First-principles data

## orthorhombic Mg2SiO4 (space group Fddd)
r²SCAN results
density: 3.219 g cm⁻³
avg. NN distance r_NN: 1.735 Å
cell length a: 5.819 Å
lattice constant b: 9.278 Å
c lattice constant: 10.75 Å
minimum Mg–neighbor distance d_min: 1.991 Å
measured: Mg2SiO4 (Pnma): density = 3.2 g/cm³ (theoretical density)

## NaLi2AuI4 (space group I-42m)
r²SCAN results
density: 4.311 g cm⁻³
avg. NN distance r_NN: 2.820 Å
cell length a: 6.612 Å
⟨d_NN⟩ (Au site, 4-fold coordination): 2.817 Å

## RbKH2Cl4 (space group I422)
r²SCAN+D4 results
remark: doubtful
directionally averaged hole effective mass (harmonic mean): 1.493 m_0

## monoclinic AlScN2 (space group C2/m), +3% biaxial strain parallel to (100)
GGA-PBEsol results
V/N: 10.3 Å³/atom

## orthorhombic BaLaIr2Ge6 (space group Amm2)
r²SCAN+SOC results
electronic DOS in a window of about ±0.2 eV centered on the Fermi energy: 0.302 states/eV per atom

## monoclinic NaICl2 (space group C2/c), +1% biaxial strain parallel to (001)
MACE-MPA-0 (machine-learned potential) results
E(ε) − E(0): 0.313 meV atom⁻¹
average of the two in-plane principal stresses (tension taken as positive): 0.159 GPa

## rhombohedral Ta2VMoC4 (space group R3m)
DFT-LDA results
remark: doubtful: it includes the strain energy of another functional's geometry
ΔH_f: -0.41 eV/atom

## tetragonal MgWRh2 (space group P4/mmm)
PET-OMat-S (machine-learned potential) results
remark: without LO-TO splitting
top zone-centre optical mode: 293 1/cm

## Sr2AlNbO6 (space group P4/mmm)
HSE results
calculated E_gap: 1.92 eV

## rhombohedral ZnCd4S2Se3 (space group R3m)
r²SCAN+D3(BJ)-ATM results
calculated min. direct gap: 1.052 eV

## monoclinic YTl2BiSe4 (space group P2/m)
SevenNet-0 (machine-learned potential) results
ΔH_f: -0.93 eV/atom

## orthorhombic AuCu2Al (space group Pmmm)
HSE results
calculated E_gap: 0.00 eV

## cubic YPdP (space group F-43m)
PBEsol on HSE06 bands + spin-orbit coupling results
directionally averaged electron mobility at 300 K: 76.50 cm2/V·s
direction-averaged hole drift mobility at 300 K: 789.3 cm2/V·s

## monoclinic GeCu2O4 (space group C2/c), ε_[100] = -1.2%, uniaxial
DFT-LDA results
maximum site-projected spin moment: 0.000 Bohr magnetons
measured: unstrained GeCu2O4 (I41/amd): ordered moment = 0.89 μB (for Cu, 2 K, neutron powder diffraction)

## orthorhombic InGaPSb (space group Pmm2), ε_[100] = +3%, uniaxial
CHGNet 0.3.0 (machine-learned potential) results
remark: doubtful: it relaxed to a cell whose proportions differ from the given one's by over 8%; without LO-TO splitting
top zone-centre optical mode: 224 1/cm

## tetragonal Sr2Mn2OSe2F2 (space group I4/mmm)
r²SCAN results
remark: doubtful
directionally averaged hole effective mass (harmonic mean): 1.677 m_0

## orthorhombic Ge (space group Cmcm)
r²SCAN results
bulk modulus B: 60 GPa
measured: Ge (diamond, Fd-3m): bulk modulus = 75.2 GPa (300 K)

## cubic Mg3GaN (space group Pm-3m)
r²SCAN+rVV10 results
calculated E_gap: 0.00 eV

## Cu3AgCl4 (space group I-42m), +1.6% biaxial strain in the (001) plane, other dimensions held
r²SCAN results
E(ε) − E(0): 3.379 meV atom⁻¹
average of the two in-plane principal stresses (tension taken as positive): 1.563 GPa

## tetragonal BaCuZnGa2 (space group I-4m2)
GGA-PBEsol results
ρλ along the c-axis: 14.31 10⁻¹⁶ Ω m²

## cubic TaGe (space group Fm-3m)
RPA@r²SCAN results
ΔH_f: 0.07 eV/atom

## Ba4N2FCl (space group R-3m)
PBEsol0 results
calculated min. direct gap: 2.498 eV
arithmetic mean of the Voigt and Reuss shear moduli: 23.67 GPa
Young's modulus (Voigt–Reuss–Hill average): 61.54 GPa
stiffness matrix element C11: 85.15 GPa
stiffness matrix element C12: 35.62 GPa
stiffness matrix element C13: 34.86 GPa

## cubic IrRhZnAl (space group F-43m)
PET-MAD-S 1.6 (machine-learned potential) results
V/N: 13.4 Å³/atom

## CsKAsH (space group P3m1)
GGA-PBEsol results
V/N: 31.4 Å³/atom

## chalcopyrite BeGeN2, +0.8% biaxial strain parallel to (001)
GGA-PBEsol results
V/N: 9.3 Å³/atom

## tetragonal Lu2SiO5 (space group I41/amd), at the lattice parameters of Sc2SiO5
HSE results
calculated E_gap: 4.84 eV
measured: unstrained Lu2SiO5 (C2/c): optical gap = 6.6 eV (8 K)

## Zr3C2 (space group C2/m)
GGA-PBEsol results
V/N: 15.3 Å³/atom

## tetragonal Y2ZrO3 (space group I4/mmm), at the lattice parameters of Y2ZrN3
GGA-PBEsol results
lowest zone-center optical phonon frequency (negative if imaginary): 118.9 1/cm

## orthorhombic Cu2In4SbPTe4 (space group C222)
r²SCAN results
V/N: 30.3 Å³/atom

## tetragonal CuGa3As2Se2 (space group P-4m2)
vdW-DF3-opt1 results
ΔH_f: -0.37 eV/atom

## AlInGaAsP2 (space group C2221)
DFT-LDA results
V/N: 22.2 Å³/atom

## 1T-HfS2 (space group P-3m1), ε = +1.5% along [11-20], all other strain components zero
r²SCANh results
calculated min. direct gap: 2.768 eV